TiMoC(11-20) (R3m), film 4.5 angstroms in thickness / DFT-HSE06 / calculated band gap 0.00 eV
ReB2-type RuB<sub>2</sub>(10-10), film 7.5 angstroms in thickness / DFT (LDA) (remark: doubtful: it includes the strain energy of another functional's geometry) / surface energy 2.64 J/m2
CaAg<sub>4</sub>P<sub>2</sub> (Cmmm), Si<sub>P</sub>, 8.33% Si substitution / DFT-r2SCAN / density of states within about 0.4 eV of the Fermi level 0.233 states/eV per atom
Sn<sub>2</sub>WMoS<sub>8</sub> (P3m1), neutral S<sub>Sn</sub> (site 1 of 2), pure-element reservoirs, 36-atom supercell / r²SCAN+D3(BJ) / formation energy 1.77 eV
YbRu<sub>2</sub>Ge<sub>2</sub> (I4/mmm) / DFT-PBEsol / lattice constant a 4.186 Å / lattice constant c 9.909 Å; vs observed: a = 4.21, c = 9.757 Å (tetragonal ThCr2Si2 type, 300 K, X-ray powder diffraction)
KN<sub>2</sub>O<sub>2</sub>SF<sub>5</sub> (P2<sub>1</sub>/m), P<sub>O</sub> (2-fold site), on 1 of 8 sublattice sites / r²SCAN+D3(BJ) / lattice constant a 5.301 Å / lattice constant b 5.527 Å / lattice constant c 10.48 Å / mean distance from the doped site to its nearest neighbour 1.700 Å / change in volume per atom 6.480 %
W<sub>2</sub>As<sub>3</sub> (C2/m), Zn<sub>W</sub> (8-fold site), on 1 of 12 sublattice sites / optB88-vdW (remark: doubtful: it includes the strain energy of another functional's geometry) / substitution energy 1.19 eV
CoPt<sub>2</sub>Cu, (110) surface slab, thickness: approx. 8 Å / DFT-HSE06 / work function 4.97 eV